DFT results

Al₂ScInO₆ (No. 14), under biaxial strain of +0.5% in the (001) plane by PBE => atomic volume 11.3 Å3/atom
Au₂La (No. 191) by CHGNet 0.3.0 (machine-learned potential) => atomic volume 24.6 Å3/atom
NbMoSe2Te2 (P-6m2), at 1.5 GPa by LDA => atomic volume 21.3 Å3/atom
CaNbO3 (Pm-3m), at 20 GPa by PET-MAD-S 1.6 (machine-learned potential) => atomic volume 11.7 Å3/atom
ordered In₀.₅Al₀.₂₅Ga₀.₂₅P₀.₂₅As₀.₇₅ (No. 160) by MACE-MPA-0 (machine-learned potential) => atomic volume 25.7 Å3/atom
YLaC₂I₂ (No. 8), under biaxial strain of +3.6% in the (001) plane by vdW-DF-cx => atomic volume 27.0 Å3/atom
Co₃Ag₂ (No. 166) by EAM (force field) => atomic volume 13.7 Å3/atom
Ti₂NbZrSi₄ (No. 47) by PBEsol => atomic volume 15.3 Å3/atom
B12PbSn (P4/mmm) by PBE => atomic volume 10.7 Å3/atom
SiO₂ (No. 70), -0.5% uniaxial deformation along [100] by PBE => atomic volume 14.0 Å3/atom [observed: unstrained SiO2 (P3221): volume = 12.58 Å³/atom (298 K, diffraction)]
WSiC₂ (No. 186), under biaxial strain of -3% in the (0001) plane by MACE-MPA-0 (machine-learned potential) => atomic volume 11.1 Å3/atom
TiTaRu2 (P4/mmm), -1% biaxial strain in the (001) plane by PET-MAD-S 1.6 (machine-learned potential) => atomic volume 15.1 Å3/atom
HfO₂ (No. 137), under an applied pressure of 2 GPa by PBE => atomic volume 11.2 Å3/atom [observed: HfO2 (P21/c) at ambient pressure: volume = 11.53 Å³/atom (diffraction)]
MnBa₂As₂O₈ (No. 12) by PBE+U => atomic volume 18.4 Å3/atom
Zn₄CoTh (No. 63) by r2SCAN => atomic volume 17.2 Å3/atom
Mo₂Ni (No. 139) by PET-OMat-S (machine-learned potential) => atomic volume 14.3 Å3/atom